Calculated properties

alpha-pentatantalum trisilicide in I4/mcm, no. 140 by r²SCAN+D4 → volume 15.7 Å³ per atom; vs observed: volume 15.76 Å³/atom (diffraction)
cubic Pr-Pt compound PrPt₂ in Fd3̄m, no. 227 by GGA-PBE → volume 20.1 Å³ per atom; vs observed: volume 19.09 Å³/atom (diffraction)
alpha-tungsten monoboride in I4₁/amd, no. 141 by HSE → volume 10.3 Å³ per atom; vs observed: volume 10.27 Å³/atom (diffraction)
aluminate sodalite Ca₄Al₆WO₁₆ in I4̄3m, no. 217 by revPBE+D3 (remark: D3 may have made this false) → volume 15.3 Å³ per atom; vs observed: volume 14.85 Å³/atom (diffraction)
monoclinic magnesium gallium sulfide in C2/c, no. 15 by RPBE → volume 22.8 Å³ per atom; vs observed: volume 20.81 Å³/atom (diffraction)
K3Mo10O30 in C2/m by vdW-DF-cx → volume 14.2 Å³ per atom; vs observed: volume 14.08 Å³/atom (diffraction)
L21 Pd₂TiSn by r²SCAN+D3 → volume 16.2 Å³ per atom
B2 caesium auride by r²SCAN → volume 39.0 Å³ per atom; vs observed: volume 38.60 Å³/atom (293 K, diffraction)
Sc5Ga3 in P63/mcm by GGA-PBEsol → volume 20.4 Å³ per atom
yellow-phase caesium lead triiodide by revPBE → volume 53.6 Å³ per atom; vs observed: volume 47.46 Å³/atom (295 K, diffraction)
ErPdSb in F-43m by BEEF-vdW → volume 23.9 Å³ per atom
cubic Laves phase GdIr₂ by r²SCAN+D3 → volume 17.8 Å³ per atom; vs observed: volume 17.93 Å³/atom (diffraction)
tetragonal dodecacalcium hepta-aluminate in I4̄, no. 82 by rVV10 → volume 14.9 Å³ per atom
monoclinic Na₂In₂SiS₆ in Cc, no. 9 by PBE+D3 → volume 24.2 Å³ per atom; vs observed: volume 24.43 Å³/atom (293 K, diffraction)
Sr2ZnSn2OS6 in P-421m by rev-vdW-DF2 → volume 24.7 Å³ per atom
K2Mo2O7 in P-1 by r²SCANh → volume 15.9 Å³ per atom; vs observed: volume 15.79 Å³/atom (diffraction)
cubic ytterbium in Fm3̄m, no. 225 by optB86b-vdW → volume 33.1 Å³ per atom; vs observed: Yb (P63/mmc): volume 41.63 Å³/atom (diffraction)
pseudo-hollandite TlCr₅Se₈ by MS2 → volume 21.0 Å³ per atom; vs observed: volume 20.76 Å³/atom (diffraction)
trigonal caesium antimony bromide in P3̄m1, no. 164 by optB86b-vdW → volume 36.8 Å³ per atom; vs observed: volume 37.80 Å³/atom (diffraction)
cubic Cd₄As₂Br₃ in Pa3̄, no. 205 by revPBE → volume 31.6 Å³ per atom; vs observed: volume 27.95 Å³/atom (150 K, diffraction)
LiN3 in C2/m by optB88-vdW → volume 10.7 Å³ per atom
orthorhombic LuFeO₃ by vdW-DF-cx → volume 10.8 Å³ per atom; vs observed: volume 10.94 Å³/atom (diffraction)
zircon-type ScPO4 in I41/amd by AM05 → volume 10.5 Å³ per atom; vs observed: volume 10.43 Å³/atom (diffraction)
cubic barium metastannate by PBEsol, at 300 K with vibrations, on the crystal relaxed again in that → volume 14.2 Å³ per atom; vs observed: volume 13.87 Å³/atom (diffraction)